Relaxed structures from a DFT study of C on S's site in Sb2S3 (Pnma)

They can include metastable forms and reference structures, such as a clean host or a free molecule. Learned potentials proposed many of the starting structures, and made any amorphous part.

A periodic cell (CS71Sb48, charge +5, atomic moments summing to 0.6 μB), relaxed in r2SCAN+rVV10:
120
Lattice="0 11.4668 -11.2231 0 -11.4668 -11.2231 -11.522 0 -11.2231" pbc="T T T"
S -11.52 -0.534 -29.878
Sb -9.613 -1.171 -28.101
Sb -11.518 -4.501 -27.368
S -7.773 1.437 -26.891
S -11.518 -2.295 -26.286
S -7.647 -2.255 -26.343
Sb -9.69 2.866 -26.283
S -9.581 6.285 -25.577
S -9.555 -5.219 -25.542
S -5.744 0.492 -24.223
S -10.014 0.689 -24.221
Sb -9.605 -3.2 -24.018
Sb -5.76 -3.188 -23.925
S -7.751 3.352 -23.449
S -11.52 7.139 -22.801
S -7.681 -4.285 -22.725
S -7.707 7.139 -22.736
Sb -3.865 1.082 -22.572
Sb -7.644 1.18 -22.291
Sb -5.897 4.511 -21.801
Sb -9.571 -6.876 -21.708
S -1.883 -1.444 -21.461
Sb -9.675 4.513 -21.498
S -9.63 10.018 -21.459
S -9.72 -1.532 -21.398
S -5.709 -1.473 -21.368
S -5.841 2.225 -20.762
S -9.63 -9.129 -20.642
S -9.6 2.162 -20.645
S -1.91 2.335 -20.642
Sb -11.516 8.915 -20.175
Sb -3.78 -2.542 -20.142
Sb -7.729 8.92 -20.136
S -7.599 -6.293 -19.981
Sb -11.52 -2.752 -19.969
S -7.816 5.119 -19.971
S -3.944 5.165 -19.985
Sb -7.557 -2.541 -19.922
Sb -0.004 3.041 -18.828
S -3.761 -0.496 -18.635
S -7.679 -0.436 -18.61
S -7.748 10.966 -18.635
Sb -7.574 -8.282 -18.47
Sb -3.961 3.179 -18.473
Sb -7.717 3.066 -18.183
S -5.787 -3.345 -17.977
S -5.739 8.115 -17.96
S -9.583 -3.395 -17.863
S -1.894 -3.458 -17.816
S -9.625 8.011 -17.822
S -9.511 -7.207 -17.235
S -5.706 -7.133 -17.168
S -5.831 4.332 -17.17
S -2.032 4.26 -17.237
S -1.922 -7.166 -17.064
S -9.617 4.302 -17.065
Sb -1.899 -1.17 -16.876
Sb -5.686 -1.119 -16.894
Sb -5.822 10.345 -16.89
Sb -9.521 -1.168 -16.779
Sb -3.803 -4.561 -15.989
Sb -7.666 -4.546 -16.029
S -0.007 1.473 -16.037
Sb -7.713 6.905 -15.985
Sb -3.859 6.925 -16.038
S -3.871 -9.949 -15.758
S -7.664 1.52 -15.758
S -3.764 1.44 -15.666
S -11.519 -2.269 -15.093
S -3.877 -2.255 -15.127
S -7.655 -2.23 -15.142
Sb -1.846 2.868 -15.06
S -3.863 9.236 -15.136
Sb -1.942 -8.851 -14.481
Sb -9.601 2.621 -14.481
Sb -5.837 -8.884 -14.408
Sb -5.697 2.589 -14.404
S -1.938 6.289 -14.356
S -5.785 -5.193 -14.295
S -1.968 -5.214 -14.323
S -5.736 6.279 -14.294
S -1.916 -10.949 -13.044
S -9.619 0.522 -13.045
S -5.789 0.493 -13.003
S -1.522 0.707 -12.99
Sb -1.92 -3.199 -12.79
Sb -9.601 -3.167 -12.743
Sb -5.763 -3.193 -12.705
Sb -1.917 8.303 -12.744
C -0.006 0.634 -12.354
S -3.854 -8.051 -12.216
S -0.004 -8.011 -12.229
S -7.682 3.419 -12.216
S -3.788 3.363 -12.223
S -0.003 -4.35 -11.596
S -3.84 -4.293 -11.505
S -3.81 7.142 -11.512
Sb -7.664 1.084 -11.356
Sb -0.009 -10.305 -11.31
Sb -3.884 1.193 -11.061
Sb -5.665 4.517 -10.576
Sb -1.983 -6.882 -10.488
Sb -1.875 4.526 -10.268
S -1.823 -1.548 -10.172
S -5.804 -1.476 -10.148
Sb 0.001 0.38 -10.039
S -5.699 2.233 -9.535
S -1.938 2.177 -9.421
S -0.007 -6.215 -8.73
Sb -3.947 -2.541 -8.717
S -3.734 5.133 -8.739
S -0.006 5.148 -8.56
S -0.004 -0.574 -7.409
S -3.841 -0.442 -7.386
Sb -3.82 3.081 -6.983
Sb -0.009 3.085 -6.923
S -1.936 -3.399 -6.634
Sb -2.002 -1.169 -5.555
Sb -0.003 -4.529 -4.831
S -0.008 1.502 -4.536

A periodic cell (CS35Sb24, charge -2), relaxed in r2SCAN+rVV10 with forces of up to 0.11 eV/Å left:
60
Lattice="0 0 -11.2231 0 -11.4668 0 -11.522 0 0" pbc="T T T"
Sb -11.516 -10.27 -11.173
Sb -1.606 -7.175 -11.044
Sb -9.862 -7.167 -10.92
Sb -5.75 -6.8 -10.261
S -9.602 -1.475 -10.135
S -5.784 -1.464 -10.137
S -1.954 -1.473 -10.134
S -9.512 -9.174 -9.465
S -5.754 -9.149 -9.475
S -1.972 -9.149 -9.542
S -0.008 -6.251 -8.921
Sb -7.701 -2.587 -8.888
Sb -3.85 -2.586 -8.889
Sb -0.017 -2.553 -8.848
S -7.609 -6.153 -8.678
S -3.863 -6.15 -8.717
S -7.683 -0.539 -7.371
S -3.858 -0.539 -7.378
S -0.01 -0.513 -7.38
Sb -11.5 -8.127 -7.337
Sb -7.68 -8.134 -7.2
Sb -3.805 -8.118 -7.239
S -9.613 -3.417 -6.593
S -5.757 -3.42 -6.568
S -1.91 -3.425 -6.606
S -9.631 -7.076 -5.96
S -1.871 -7.091 -5.951
S -5.718 -7.166 -5.821
Sb -9.602 -1.134 -5.6
Sb -5.78 -1.126 -5.612
Sb -1.945 -1.147 -5.615
Sb -11.513 -4.541 -4.854
Sb -7.655 -4.548 -4.863
Sb -3.853 -4.544 -4.848
S -3.829 -10.046 -4.566
S -7.791 -9.983 -4.534
S -0.034 -10.043 -4.536
S -7.695 -2.269 -3.88
S -3.829 -2.266 -3.866
S -0.002 -2.271 -3.858
Sb -5.84 -8.999 -3.33
Sb -1.929 -8.988 -3.253
Sb -9.81 -8.891 -3.061
S -9.582 -5.182 -3.094
S -5.754 -5.156 -3.098
S -1.917 -5.186 -3.088
S -5.766 -11.027 -1.786
S -9.63 -10.984 -1.726
S -1.892 -10.984 -1.728
Sb -9.573 -3.176 -1.558
Sb -1.903 -3.17 -1.571
Sb -5.742 -3.135 -1.541
S -7.691 -8.117 -1.116
S -3.84 -8.114 -1.115
C -11.445 -8.275 -0.807
S -11.493 -4.288 -0.33
S -7.642 -4.285 -0.316
S -3.833 -4.273 -0.319
Sb -7.661 -10.309 -0.02
Sb -3.838 -10.302 -0.018

A periodic cell (CS35Sb24, charge +2), relaxed in r2SCAN+rVV10 with forces of up to 0.15 eV/Å left:
60
Lattice="0 0 -11.2231 0 -11.4668 0 -11.522 0 0" pbc="T T T"
C -0.069 -9.093 -10.587
Sb -1.292 -7.084 -10.641
Sb -5.474 -6.841 -10.567
Sb -9.342 -6.689 -10.521
S -5.836 -1.382 -10.2
S -9.63 -1.402 -10.105
S -2.047 -1.429 -10.122
S -9.998 -9.088 -9.745
S -5.723 -9.13 -9.579
S -1.565 -9.271 -9.491
Sb -7.711 -2.499 -8.887
Sb -3.959 -2.526 -8.907
Sb -0.074 -2.514 -8.883
S -7.669 -6.267 -8.776
S -3.706 -6.235 -8.849
S -11.453 -6.172 -8.726
S -3.925 -0.5 -7.362
S -0.071 -0.497 -7.36
Sb -3.842 -8.178 -7.325
S -7.707 -0.483 -7.346
Sb -7.704 -8.274 -7.131
Sb -11.506 -8.207 -7.149
S -9.641 -3.402 -6.602
S -1.994 -3.412 -6.587
S -5.807 -3.398 -6.529
S -5.779 -7.136 -6.047
S -1.933 -7.123 -5.952
S -9.564 -7.073 -5.895
Sb -9.647 -1.147 -5.609
Sb -5.81 -1.113 -5.615
Sb -1.978 -1.136 -5.64
Sb -7.733 -4.49 -4.83
Sb -3.893 -4.512 -4.829
Sb -0.057 -4.496 -4.838
S -0.024 -9.956 -4.699
S -3.868 -9.861 -4.555
S -7.747 -9.83 -4.56
S -0.056 -2.235 -3.862
S -3.906 -2.281 -3.788
S -7.751 -2.243 -3.818
Sb -1.905 -8.776 -3.498
Sb -9.682 -8.716 -3.479
Sb -5.738 -8.727 -3.222
S -9.664 -5.157 -3.081
S -5.817 -5.214 -3.083
S -1.946 -5.165 -3.087
S -1.985 -10.873 -1.981
S -9.632 -10.85 -1.953
S -5.855 -10.879 -1.826
Sb -9.643 -3.165 -1.562
Sb -5.778 -3.2 -1.586
Sb -1.959 -3.155 -1.575
S -3.838 -8.039 -1.097
S -7.722 -7.949 -1.071
Sb -0.089 -11.056 -0.426
S -7.764 -4.269 -0.261
S -3.861 -4.26 -0.297
S -0.053 -4.238 -0.262
Sb -3.999 -10.297 -0.09
Sb -7.792 -10.227 -0.139

A periodic cell (CS35Sb24, charge +2), relaxed in r2SCAN+rVV10 with forces of up to 0.20 eV/Å left:
60
Lattice="0 0 -11.2231 0 -11.4668 0 -11.522 0 0" pbc="T T T"
Sb -5.78 -6.901 -10.683
Sb -9.577 -6.798 -10.398
Sb -1.971 -6.773 -10.383
Sb -11.514 -10.642 -10.263
S -9.648 -1.455 -10.18
S -1.937 -1.468 -10.171
S -5.795 -1.366 -10.186
S -5.753 -9.238 -9.69
S -9.537 -9.135 -9.519
S -1.983 -9.106 -9.505
Sb -0.022 -2.603 -8.872
Sb -7.672 -2.472 -8.862
Sb -3.904 -2.485 -8.869
S -7.714 -6.283 -8.819
S -3.836 -6.269 -8.784
S -11.52 -6.172 -8.676
S -7.723 -0.455 -7.363
S -3.845 -0.464 -7.37
S -0.012 -0.579 -7.341
Sb -11.495 -8.241 -7.158
Sb -7.666 -8.321 -7.056
Sb -3.842 -8.31 -7.088
S -9.598 -3.425 -6.604
S -5.775 -3.36 -6.641
S -1.943 -3.425 -6.617
S -5.765 -7.044 -6.02
S -1.923 -7.157 -5.925
S -9.567 -7.13 -5.929
Sb -9.628 -1.172 -5.595
Sb -1.952 -1.169 -5.608
Sb -5.788 -1.116 -5.622
Sb -0.008 -4.531 -4.859
S -0.016 -9.981 -4.793
Sb -7.691 -4.502 -4.835
Sb -3.853 -4.505 -4.835
S -3.8 -9.867 -4.561
S -7.74 -9.874 -4.545
S -0.017 -2.282 -3.861
S -7.667 -2.242 -3.85
S -3.874 -2.234 -3.871
Sb -1.783 -8.85 -3.377
Sb -9.775 -8.89 -3.333
Sb -5.766 -8.784 -3.264
S -9.592 -5.162 -3.117
S -5.76 -5.178 -3.086
S -1.945 -5.156 -3.117
S -10.002 -10.935 -1.881
S -5.742 -10.889 -1.863
S -1.531 -10.907 -1.885
Sb -9.594 -3.147 -1.59
Sb -1.909 -3.144 -1.576
Sb -5.75 -3.184 -1.546
C -0.001 -10.357 -1.141
S -7.697 -7.993 -1.095
S -3.806 -7.974 -1.096
S -11.505 -4.257 -0.342
S -7.681 -4.274 -0.302
S -3.808 -4.274 -0.287
Sb -7.602 -10.248 -0.065
Sb -3.838 -10.23 -0.092

A periodic cell (CS35Sb24, charge +4), relaxed in r2SCAN+rVV10 with forces of up to 0.32 eV/Å left:
60
Lattice="0 0 -11.2231 0 -11.4668 0 -11.522 0 0" pbc="T T T"
C -11.12 -9.476 -11.123
Sb -2.428 -6.343 -10.604
Sb -6.089 -6.934 -10.494
Sb -9.924 -6.645 -10.339
S -5.743 -1.392 -10.109
S -9.623 -1.391 -10.044
S -1.93 -1.348 -9.94
S -10.09 -9.262 -9.814
S -5.905 -9.241 -9.554
Sb -7.625 -2.476 -8.823
Sb -0.007 -2.543 -8.794
S -7.9 -6.372 -8.7
S -4.043 -6.304 -8.718
Sb -3.873 -2.463 -8.718
S -0.128 -6.196 -8.612
S -7.674 -0.488 -7.272
S -11.486 -0.532 -7.218
S -3.883 -0.467 -7.199
Sb -7.764 -8.35 -7.059
Sb -3.849 -8.342 -7.04
Sb -0.09 -8.205 -7.033
S -5.781 -3.427 -6.472
S -1.93 -3.413 -6.503
S -9.515 -3.441 -6.419
S -5.801 -7.166 -6.002
S -1.997 -7.078 -5.87
S -9.66 -7.17 -5.826
Sb -9.631 -1.125 -5.584
Sb -5.745 -1.145 -5.537
Sb -1.912 -1.185 -5.437
Sb -11.478 -4.547 -4.766
Sb -3.8 -4.538 -4.781
Sb -7.668 -4.594 -4.727
S -3.928 -9.852 -4.576
S -0.085 -9.945 -4.629
S -7.687 -9.875 -4.522
S 0 -2.287 -3.766
S -3.822 -2.312 -3.721
S -7.587 -2.406 -3.549
Sb -9.692 -8.88 -3.312
Sb -1.967 -8.827 -3.331
Sb -5.835 -8.709 -3.232
S -5.695 -5.32 -2.995
S -9.628 -5.249 -3.009
S -1.886 -5.217 -3.003
S -9.486 -11.114 -2.092
S -2.08 -10.979 -1.947
S -5.671 -10.895 -1.747
Sb -5.904 -3.243 -1.682
Sb -1.881 -3.201 -1.553
Sb -9.608 -3.237 -1.492
S -7.81 -8.093 -1.052
S -3.875 -7.943 -0.98
S -0.116 -8.19 -0.827
Sb -11.487 -0.084 -0.636
S -11.519 -4.274 -0.162
S -7.713 -4.268 -0.216
Sb -7.616 -10.352 -0.084
S -3.657 -4.31 -0.089
Sb -3.902 -10.243 -0.048

A periodic cell (CS71Sb48, charge +4), relaxed in r2SCAN+rVV10:
120
Lattice="0 11.4668 -11.2231 0 -11.4668 -11.2231 -11.522 0 -11.2231" pbc="T T T"
S -11.471 -0.524 -29.846
Sb -9.667 -1.152 -28.175
S -7.686 1.544 -27.13
S -7.646 -2.438 -26.117
Sb -9.641 2.603 -25.98
S -9.559 6.244 -25.583
S -9.698 -5.276 -25.548
S -9.488 0.36 -24.664
S -5.73 0.484 -24.366
Sb -5.968 -3.241 -24.294
Sb -9.718 -3.268 -24.035
S -7.757 3.349 -23.594
Sb -11.478 -0.041 -23.209
S -7.769 -4.269 -22.802
S -11.454 7.217 -22.789
S -7.665 7.16 -22.771
Sb -7.58 1.052 -22.722
Sb -3.814 1.127 -22.462
C -11.092 2.024 -22.464
Sb -5.936 4.446 -21.832
Sb -9.77 -6.886 -21.741
Sb -9.829 4.784 -21.627
S -5.752 -1.461 -21.43
S -9.627 -1.447 -21.372
S -1.875 -1.411 -21.386
S -9.572 10.043 -21.441
S -10.043 2.201 -21.146
S -9.626 -9.176 -20.75
S -5.898 2.174 -20.833
S -2.015 2.262 -20.742
Sb -7.63 -2.544 -20.158
Sb -11.501 8.927 -20.191
Sb -7.664 8.945 -20.193
Sb -3.82 -2.49 -20.086
S -3.901 -6.263 -20.011
S -7.775 -6.229 -19.964
S -7.837 5.054 -19.998
S -3.99 5.153 -20.01
S -7.697 -0.525 -18.625
S -3.84 -0.472 -18.611
Sb -3.918 3.11 -18.556
S -7.668 10.94 -18.63
Sb -7.674 -8.306 -18.523
Sb -0.035 3.128 -18.483
Sb -7.783 3.102 -18.366
S -5.749 -3.415 -17.891
S -1.916 -3.414 -17.882
S -9.597 -3.454 -17.846
S -9.545 8 -17.78
S -5.805 7.969 -17.778
S -5.675 -7.182 -17.289
S -2 4.223 -17.256
S -9.627 -7.229 -17.206
S -5.891 4.221 -17.231
S -1.933 -7.08 -17.138
S -9.645 4.291 -17.105
Sb -9.579 -1.175 -16.891
Sb -5.768 -1.16 -16.885
Sb -5.734 10.276 -16.893
Sb -1.954 -1.192 -16.821
Sb -11.472 -4.585 -16.12
Sb -7.662 -4.563 -16.103
Sb -0.022 -4.552 -16.088
Sb -3.839 -4.546 -16.094
Sb -7.716 6.825 -16.07
Sb -3.818 6.878 -16.128
S -0.05 1.45 -15.953
S -3.859 -9.963 -15.872
S -3.896 1.492 -15.886
S -7.687 1.419 -15.738
S -11.515 -2.334 -15.096
S -7.654 -2.305 -15.126
S -3.835 -2.276 -15.123
S -0.029 -2.284 -15.119
S -3.848 9.104 -15.066
Sb -1.95 2.648 -14.796
Sb -5.796 2.615 -14.617
Sb -5.788 -8.854 -14.549
Sb -1.944 -8.914 -14.518
Sb -9.654 2.547 -14.47
S -5.737 -5.216 -14.347
S -1.954 -5.217 -14.334
S -5.751 6.12 -14.339
S -1.875 6.222 -14.343
S -2.046 0.531 -13.275
S -1.937 -10.965 -13.05
S -9.622 0.506 -13.007
S -5.662 0.597 -12.976
Sb -9.545 -3.182 -12.852
Sb -1.846 8.286 -12.925
Sb -5.757 -3.207 -12.794
Sb -1.97 -3.236 -12.786
S -3.906 -8.077 -12.258
S -0.052 -8.051 -12.259
S -3.851 3.605 -12.289
S -0.084 3.314 -12.152
S -7.729 3.45 -12.249
S -3.868 -4.315 -11.504
S -0.091 -4.341 -11.49
S -3.655 7.151 -11.485
Sb -3.875 1.288 -11.395
Sb -0.018 -10.344 -11.315
Sb -7.735 1.221 -11.161
Sb -2.387 5.148 -10.761
Sb -2.066 -6.909 -10.485
Sb -5.994 4.633 -10.518
S -5.74 -1.411 -10.203
S -1.971 -1.434 -10.117
S -5.795 2.348 -9.56
Sb -3.881 -2.575 -8.926
Sb -0.014 -2.576 -8.907
S -0.085 -6.286 -8.743
S -0.068 5.229 -8.706
S -3.886 -0.569 -7.351
S -0.027 -0.555 -7.369
Sb -3.772 3.14 -7.131
Sb -0.044 3.266 -7.089
S -1.941 -3.48 -6.601
Sb -1.895 -1.21 -5.616
S -0.032 1.492 -4.597

A periodic cell (CS35Sb24, charge +4), relaxed in r2SCAN+rVV10 with forces of up to 0.21 eV/Å left:
60
Lattice="0 0 -11.2231 0 -11.4668 0 -11.522 0 0" pbc="T T T"
Sb -5.955 -6.991 -10.676
Sb -2.211 -6.42 -10.724
C -0.006 -9.788 -10.464
Sb -9.894 -6.582 -10.368
S -5.693 -1.438 -10.202
S -9.558 -1.412 -10.128
S -1.898 -1.423 -10.045
S -10.034 -9.232 -9.924
S -1.46 -9.233 -9.884
S -5.823 -9.199 -9.577
S -7.935 -6.356 -8.875
Sb -11.475 -2.545 -8.861
Sb -7.57 -2.506 -8.913
S -3.798 -6.308 -8.846
Sb -3.846 -2.52 -8.811
S -0.061 -6.056 -8.637
S -7.613 -0.491 -7.378
Sb -3.824 -8.344 -7.272
S -11.439 -0.512 -7.322
S -3.828 -0.483 -7.319
Sb -7.727 -8.376 -7.175
Sb -0.002 -8.16 -7.2
S -5.723 -3.412 -6.555
S -1.88 -3.406 -6.596
S -9.454 -3.427 -6.511
S -5.769 -7.147 -6.239
S -1.942 -7.139 -5.964
S -9.585 -7.14 -5.905
Sb -9.583 -1.112 -5.687
Sb -5.686 -1.124 -5.649
Sb -1.877 -1.175 -5.533
Sb -11.434 -4.527 -4.861
Sb -3.744 -4.544 -4.88
S -0.031 -9.954 -4.761
Sb -7.633 -4.589 -4.812
S -7.721 -9.818 -4.614
S -3.831 -9.828 -4.632
S -11.474 -2.263 -3.871
S -3.775 -2.314 -3.817
Sb -1.894 -8.746 -3.552
S -7.499 -2.399 -3.619
Sb -9.7 -8.776 -3.504
Sb -5.797 -8.743 -3.221
S -5.639 -5.345 -3.095
S -9.578 -5.192 -3.101
S -1.825 -5.189 -3.105
S -9.533 -10.937 -2.037
S -1.98 -10.896 -1.988
S -5.708 -10.914 -1.89
Sb -5.842 -3.273 -1.775
Sb -9.543 -3.168 -1.588
Sb -1.843 -3.185 -1.616
S -7.691 -8.074 -1.117
S -3.864 -7.993 -1.057
Sb -11.505 -0.098 -0.617
S -7.685 -4.275 -0.322
S -11.437 -4.233 -0.261
Sb -7.623 -10.383 -0.193
S -3.53 -4.375 -0.173
Sb -3.782 -10.326 -0.142

A periodic cell (CS71Sb48, charge +4), relaxed in r2SCAN+rVV10:
120
Lattice="0 11.4668 -11.2231 0 -11.4668 -11.2231 -11.522 0 -11.2231" pbc="T T T"
S -11.439 -0.505 -29.833
Sb -9.631 -1.128 -28.169
S -7.747 1.546 -27.058
S -7.62 -2.409 -26.059
Sb -9.673 2.792 -26.148
S -9.689 -5.247 -25.504
S -9.583 0.554 -24.464
Sb -5.938 -3.237 -24.256
S -5.791 0.478 -24.33
Sb -9.705 -3.232 -23.981
S -7.732 3.38 -23.506
Sb -11.518 -0.125 -23.038
S -7.741 -4.267 -22.782
S -7.678 7.147 -22.792
S -11.402 7.22 -22.789
Sb -7.728 1.029 -22.732
Sb -3.89 1.162 -22.415
Sb -5.975 4.439 -21.873
Sb -9.708 -6.906 -21.745
Sb -9.907 4.776 -21.492
S -9.562 10.046 -21.454
S -5.694 -1.485 -21.426
S -1.842 -1.409 -21.39
S -9.607 -1.499 -21.348
S -10.028 2.154 -21.045
S -9.606 -9.165 -20.719
S -5.822 2.248 -20.723
S -2.007 2.28 -20.732
Sb -7.68 8.944 -20.195
Sb -11.478 8.954 -20.172
Sb -7.584 -2.561 -20.141
Sb -3.778 -2.497 -20.079
S -7.934 5.03 -20.047
S -3.899 5.217 -19.977
S -7.753 -6.225 -19.947
S -7.663 -0.505 -18.655
Sb -3.979 3.121 -18.657
Sb -7.608 -8.347 -18.622
S -3.801 -0.463 -18.618
S -7.664 10.946 -18.63
Sb -0.026 3.113 -18.544
Sb -7.817 3.039 -18.221
S -9.583 -3.423 -17.9
S -5.722 -3.393 -17.908
S -1.887 -3.403 -17.855
S -5.812 7.994 -17.752
S -9.527 8.013 -17.738
S -5.65 -7.207 -17.318
S -5.91 4.278 -17.317
S -9.642 -7.238 -17.224
S -1.959 4.217 -17.231
S -1.937 -7.111 -17.1
S -9.623 4.328 -17.042
Sb -9.565 -1.161 -16.901
Sb -5.755 -1.128 -16.916
Sb -5.718 10.3 -16.873
Sb -1.943 -1.189 -16.781
Sb -11.482 -4.564 -16.151
Sb -7.641 -4.544 -16.139
Sb -3.808 -4.538 -16.104
Sb -3.851 6.898 -16.109
Sb -0.012 -4.528 -16.042
Sb -7.734 6.858 -16.028
S -0.033 1.438 -15.92
S -3.875 -9.979 -15.82
S -7.672 1.484 -15.797
S -3.841 1.517 -15.833
S -7.645 -2.285 -15.163
S -11.501 -2.298 -15.146
S -3.828 -2.262 -15.129
S -0.019 -2.258 -15.082
S -3.833 9.132 -15.071
Sb -1.916 2.811 -14.965
Sb -5.774 2.607 -14.551
Sb -5.815 -8.865 -14.494
Sb -1.958 -8.916 -14.495
Sb -9.664 2.575 -14.454
S -9.556 -5.184 -14.404
S -5.746 -5.215 -14.38
S -1.846 6.248 -14.37
S -1.956 -5.211 -14.324
S -5.717 6.128 -14.316
S -1.971 0.612 -13.189
S -1.948 -10.963 -13.028
S -9.59 0.501 -13.037
S -5.705 0.589 -13.027
Sb -9.521 -3.164 -12.865
Sb -1.825 8.263 -12.873
Sb -5.759 -3.225 -12.808
Sb -1.962 -3.226 -12.757
S -3.927 -8.063 -12.254
S -0.009 -8.058 -12.284
S -7.69 3.459 -12.235
S -3.863 3.52 -12.213
S -3.885 -4.327 -11.514
S -0.088 -4.343 -11.479
S -3.536 7.068 -11.454
Sb -0.003 -10.36 -11.366
Sb -3.702 1.14 -11.413
Sb -7.64 1.202 -11.2
Sb -2.266 5.003 -10.778
Sb -5.905 4.604 -10.484
Sb -2.054 -6.88 -10.446
C -0.01 1.626 -10.4
S -5.779 -1.434 -10.218
S -2 -1.505 -10.108
S -1.458 2.218 -9.847
S -5.812 2.338 -9.476
Sb -3.926 -2.581 -8.892
Sb -0.012 -2.606 -8.829
S -3.766 5.114 -8.81
S -0.07 -6.278 -8.737
S -0.044 5.366 -8.565
S -3.907 -0.55 -7.361
S -0.023 -0.536 -7.378
Sb -3.746 3.076 -7.087
Sb -0.021 3.301 -7.066
S -1.954 -3.442 -6.635
Sb -1.883 -1.193 -5.606
S -0.027 1.514 -4.594

A periodic cell (CS71Sb48, charge +6), relaxed in r2SCAN+rVV10:
120
Lattice="0 11.4668 -11.2231 0 -11.4668 -11.2231 -11.522 0 -11.2231" pbc="T T T"
Sb -11.456 -2.227 -31.193
Sb -9.576 -1.109 -28.023
S -7.782 1.543 -26.928
S -7.762 -2.25 -26.368
Sb -9.696 2.83 -26.086
S -9.614 -5.227 -25.56
S -9.663 6.184 -25.564
S -5.691 0.512 -24.295
S -9.553 0.586 -24.187
Sb -9.631 -3.242 -24.019
Sb -5.872 -3.149 -23.951
S -11.458 -8.053 -23.496
S -7.596 3.384 -23.489
S -7.674 7.212 -22.783
S -7.713 -4.318 -22.706
Sb -7.535 1.07 -22.559
Sb -11.374 -10.325 -22.496
Sb -3.714 1.146 -22.415
Sb -11.05 0.571 -22.256
Sb -5.785 4.511 -21.779
Sb -9.711 -6.869 -21.628
Sb -9.599 4.49 -21.584
S -5.767 -1.464 -21.368
S -9.734 -1.444 -21.412
S -1.94 -1.403 -21.435
S -9.632 10.043 -21.428
S -9.598 2.146 -20.763
S -9.577 -9.165 -20.701
S -5.699 2.279 -20.733
S -1.905 2.285 -20.724
Sb -3.812 -2.467 -20.159
Sb -7.698 8.962 -20.131
S -7.739 5.109 -20.023
S -7.785 -6.219 -19.872
Sb -7.571 -2.528 -19.891
S -3.832 5.227 -19.948
S -11.135 5.249 -19.667
Sb -7.507 -8.383 -18.589
S -3.858 -0.475 -18.582
S -7.709 -0.424 -18.605
S -7.718 11.02 -18.63
S -0.098 -0.314 -18.513
Sb -3.85 3.166 -18.518
Sb -0.025 3.159 -18.4
Sb -7.644 3.081 -18.341
S -5.905 -3.363 -17.905
Sb -11.464 2.949 -17.949
S -5.84 8.094 -17.89
S -9.707 8.159 -17.933
S -9.586 -3.436 -17.816
S -1.934 -3.398 -17.768
S -5.611 -7.178 -17.322
S -5.791 4.309 -17.236
S -9.676 -7.211 -17.09
S -1.954 4.228 -17.129
S -1.827 -7.15 -17.034
Sb -5.737 -1.071 -16.971
S -9.515 4.229 -17.045
Sb -5.827 10.349 -16.893
Sb -9.749 -1.178 -16.818
Sb -1.945 -1.185 -16.689
Sb -3.939 6.917 -16.157
Sb -0.002 -4.509 -16.107
Sb -7.711 6.923 -16.061
Sb -7.726 -4.618 -16.006
Sb -3.804 -4.596 -15.95
S -3.832 1.432 -15.861
S -0.033 1.414 -15.824
S -3.802 -9.94 -15.721
S -11.415 1.508 -15.716
S -7.544 1.48 -15.75
S -3.901 -2.288 -15.093
S 0 -2.265 -15.067
S -3.891 9.172 -15.123
S -7.792 -2.387 -14.861
Sb -1.933 2.524 -14.672
Sb -5.673 2.598 -14.59
S -2.039 6.218 -14.472
Sb -5.865 -8.823 -14.355
Sb -9.491 2.608 -14.441
S -5.848 6.321 -14.367
Sb -1.895 -8.819 -14.269
S -5.747 -5.248 -14.284
S -1.919 -5.206 -14.311
S -1.838 0.476 -13.104
S -1.85 -10.956 -13.011
Sb -9.438 -3.189 -13.028
S -9.449 0.549 -12.977
S -5.631 0.626 -12.979
Sb -2.061 8.143 -12.865
Sb -5.713 -3.21 -12.744
Sb -1.931 -3.186 -12.719
S -3.795 -8.063 -12.285
S -7.586 3.521 -12.144
S -3.558 3.448 -11.679
S -0.4 6.586 -11.671
S -3.973 7.15 -11.59
S -3.811 -4.328 -11.48
S -0.017 -4.322 -11.52
Sb -3.552 0.882 -11.409
Sb -7.516 1.219 -11.143
Sb -1.969 -6.875 -10.417
Sb -5.995 4.63 -10.449
S -5.776 -1.419 -10.189
S -1.944 -1.493 -10.13
C -2.854 3.517 -10.087
S -1.868 2.281 -9.546
Sb -1.332 6.62 -9.44
S -5.81 2.39 -9.328
S -3.349 4.79 -9.057
Sb -3.913 -2.559 -8.882
Sb -0.054 -2.589 -8.829
S -0.035 -6.247 -8.658
S -3.874 -0.512 -7.374
S -0.023 -0.529 -7.348
Sb -3.688 2.868 -6.701
S -1.965 -3.415 -6.628
Sb -2.041 -1.171 -5.564
Sb -0.095 -4.562 -4.956
S -0.032 -2.31 -3.903
